Simulation summary

According to MS2, Ca₁₀Ge₁₆B₆O₅₁ [Pba2, No. 32] has a calculated band gap of 3.4 eV.

At the HSEsol level, half-Heusler YPtSb shows a calculated band gap of 0.9 eV. In experiments on it, the band gap is 0.16 eV (high-temperature resistivity).

At the r2SCAN0 level, thio-LISICON Li₄GeS₄ shows a calculated band gap of 4.6 eV. In the lab, it shows a band gap of 4.13 eV (orthorhombic).

According to evGW0, CaMg2Bi2 [P-3m1] (on the r2SCAN+rVV10 structure) has a calculated band gap of 1.5 eV.

According to r2SCANh, Dy₃Ga₅O₁₂ [Ia-3d, No. 230] (remark: 4f levels left out) has a calculated band gap of 5.2 eV.

According to B3LYP, sursassite (Mn₂Al₃Si₃O₁₁(OH)₃) has a calculated band gap of 5.4 eV.

According to HSE06+D3, Pb₅S₂I₆ [C2/m, No. 12] has a calculated band gap of 2.4 eV. Measurements on it find an optical gap of 2.0 eV (approximate value, reflection spectra).

At the G0W0 from r2SCAN, plus r2SCAN's shift by spin-orbit coupling level, Zn2PN3 [Cmc21] (on the r2SCAN structure) shows a calculated band gap of 4.4 eV. When it is measured, the band gap is 4.2 eV (powder, N K-edge X-ray emission and absorption spectroscopy).